compound & symmetry & system & method & remark & result & measured \\
\hline
tetragonal CNV$_2$ & P4/mmm, No. 123 & substitutional B on the C site ($\mathrm{B_{C}}$), 12.5% B substitution & PBE & - & electronic density of states near the Fermi level (within about 0.4 eV) 0.674 states/eV per atom & - \\
NbSSe & P-3m1 & sheet, 4 layers & PBE+D3(BJ) & - & workfunction 5.6 eV & - \\
HfZrTiGeO8 & Pmmm & - & MACE-MPA-0 (machine-learned potential) & doubtful: the cell and its end members may not have kept one structure & enthalpy of mixing ΔH$_{mix}$ from the Pmmm end members Hf$_2$TiGeO$_8$ and Zr$_2$TiGeO$_8$ -1.824 meV/atom & - \\
Si3C & R3m & (11-20) surface, 5.1 Å film & PBE & - & mean nearest-neighbour (NN) spacing 1.985 Å; slab thickness d between the centres of the outermost atoms 4.548 Å; minimum nearest-neighbour distance 1.812 Å & - \\
CaPd3O4 & Pm-3n & H substituting for O, 1 in 16 & PBE & doubtful: it includes the strain energy of another functional's geometry & substitution energy 2.2 eV & - \\
trigonal ordered Sn$_{1.5}$Ge$_{0.5}$C(11$\bar{2}$0) surface & P3m1, No. 156 & d$_{slab}$ = 7.6 Å & r2SCAN & - & computed minimum vertical band gap 0.461 eV & - \\
rhombohedral lithium gallium selenide(11$\bar{2}$0) surface & R3m, No. 160 & d$_{slab}$ = 12.2 Å & PBE & - & IP 5.6 eV & - \\
monoclinic ClKO$_3$(010) surface & - & d$_{slab}$ = 8.4 Å & LDA & - & surface energy 0.3 J m-2 & - \\
Na2TaNbO6 & Fm-3m & - & HSE06@PBE & - & computed band gap E$_g$ 3.8 eV & - \\
vysotskite (palladium sulfide) & P4$_2$/m, No. 84 & - & PBE & - & unit-cell edge length a 6.521 Å; unit-cell parameter c 6.678 Å & a = 6.43, c = 6.63 Å (tetragonal) \\
Pt2Si & I4/mmm & neutral Si vacancy, 24-atom cell & PBE & - & electronic density of states near the Fermi level (within about 0.4 eV) 0.313 states/eV per atom & - \\
α-GeSe & Pnma & sheet, 3 layers & LDA & - & computed minimum vertical band gap 0.886 eV & GeSe (Pnma): smallest direct gap 1.52 eV (nanostructure, 4 layers, diffuse reflectance) \\